Simulation summary

With PET-OMAD-S (machine-learned potential), we obtain for Pd₃Au (Pm-3m) (at the lattice parameters of Ag₃Au) (remark: without LO-TO splitting) a maximum zone-center phonon frequency (no LO-TO splitting) of 164 cm⁻¹.

Calculations on Al2NP (R3m) (-0.5% uniaxial strain along [1-100]) with r²SCAN (remark: without LO-TO splitting) yield a maximum zone-center phonon frequency (no LO-TO splitting) of 662 cm⁻¹.

Calculations on LaGaPb (P6₃/mmc) with MACE-MPA-0 (machine-learned potential) (remark: without LO-TO splitting) yield a maximum zone-center phonon frequency (no LO-TO splitting) of 174 cm⁻¹.

Calculations on HfZrTiO₆ (P3m1) with MACE-MPA-0 (machine-learned potential) (remark: without LO-TO splitting) yield a maximum zone-center phonon frequency (no LO-TO splitting) of 632 cm⁻¹.

Calculations on CsSnI₂Br perovskite (P4/mmm) with MACE-MPA-0 (machine-learned potential) (remark: without LO-TO splitting) yield a maximum zone-center phonon frequency (no LO-TO splitting) of 51 cm⁻¹.

Calculations on SnCdSeTe (P4/nmm) with LDA (remark: without LO-TO splitting) yield a maximum zone-center phonon frequency (no LO-TO splitting) of 123 cm⁻¹.

Calculations on NbSi (Cmmm) with GGA-PBEsol (remark: without LO-TO splitting) yield a maximum zone-center phonon frequency (no LO-TO splitting) of 407 cm⁻¹.

Calculations on HfSe₂ (hafnium(IV) selenide) (P-3m1) (at the lattice parameters of HfS₂) with r2SCAN+rVV10 (remark: without LO-TO splitting) yield a maximum zone-center phonon frequency (no LO-TO splitting) of 239 cm⁻¹.

Calculations on Al₂Rh (P4/mmm) with r²SCAN (remark: without LO-TO splitting) yield a maximum zone-center phonon frequency (no LO-TO splitting) of 362 cm⁻¹.

Calculations on GeSi₅N₈ (Pm) (+3% [010] uniaxial strain) with PET-MAD-S 1.6 (machine-learned potential) (remark: without LO-TO splitting) yield a maximum zone-center phonon frequency (no LO-TO splitting) of 1018 cm⁻¹.

Calculations on TiSnSe₄ (P3m1) (+0.75% [0001] uniaxial strain) with LDA (remark: without LO-TO splitting) yield a maximum zone-center phonon frequency (no LO-TO splitting) of 275 cm⁻¹.

With r²SCAN, we obtain for CaMg₂Bi₂ (P-3m1) (remark: without LO-TO splitting) a maximum zone-center phonon frequency (no LO-TO splitting) of 240 cm⁻¹.

Calculations on NiRu (P4/mmm) with r²SCAN (remark: without LO-TO splitting) yield a maximum zone-center phonon frequency (no LO-TO splitting) of 235 cm⁻¹.

Calculations on CoCu₃ (Cmmm) with GGA-PBEsol (remark: without LO-TO splitting) yield a maximum zone-center phonon frequency (no LO-TO splitting) of 279 cm⁻¹.

With PET-OMat-S+D3(BJ) (machine-learned potential), we obtain for InBPSb (R3m) (remark: without LO-TO splitting) a maximum zone-center phonon frequency (no LO-TO splitting) of 679 cm⁻¹.

With MACE-MPA-0 (machine-learned potential), we obtain for InGa2AlS6 (R3) (remark: without LO-TO splitting) a maximum zone-center phonon frequency (no LO-TO splitting) of 333 cm⁻¹.

Calculations on GaAlP2 (P3m1) (at 4 GPa) with GFN1-xTB (tight binding) (remark: without LO-TO splitting) yield a maximum zone-center phonon frequency (no LO-TO splitting) of 428 cm⁻¹.

With PET-OMAD-S (machine-learned potential), we obtain for SiWSe₅ (I4mm) (remark: without LO-TO splitting) a maximum zone-center phonon frequency (no LO-TO splitting) of 285 cm⁻¹.

With GGA-PBEsol, we obtain for AgCuCl₂ (P3m1) (at the lattice parameters of AgCuBr₂) (remark: without LO-TO splitting) a maximum zone-center phonon frequency (no LO-TO splitting) of 203 cm⁻¹.

Calculations on zinc-blende InSb (F-43m) (+1% uniaxial strain along [111]) with PET-MAD-S 1.6 (machine-learned potential) (remark: without LO-TO splitting) yield a maximum zone-center phonon frequency (no LO-TO splitting) of 175 cm⁻¹. Experiment gives unstrained InSb (zincblende, F-43m) a highest zone-centre phonon of 179.6 cm⁻¹ (300 K, polarized micro-Raman).

Calculations on MoVN₂ (Pmm2) with PET-OMat-S (machine-learned potential) (remark: without LO-TO splitting) yield a maximum zone-center phonon frequency (no LO-TO splitting) of 607 cm⁻¹.

Calculations on WS₂ (tungsten(IV) sulfide) (P6₃/mmc) (biaxially strained by +2% in the (0001) plane) with PBE+D3(BJ) (remark: without LO-TO splitting) yield a maximum zone-center phonon frequency (no LO-TO splitting) of 429 cm⁻¹. As measured, WS2 (P63/mmc) has a highest zone-centre phonon of 438 cm⁻¹ (at 300 K, by infrared reflectance, on a pressed pellet).

With PET-OMat-S (machine-learned potential), we obtain for Zr₂Pd₅Zn₅ (Cm) (remark: without LO-TO splitting) a maximum zone-center phonon frequency (no LO-TO splitting) of 308 cm⁻¹.

With MACE-MPA-0 (machine-learned potential), we obtain for V₂O₂Se (I4/mmm) (remark: without LO-TO splitting) a maximum zone-center phonon frequency (no LO-TO splitting) of 596 cm⁻¹.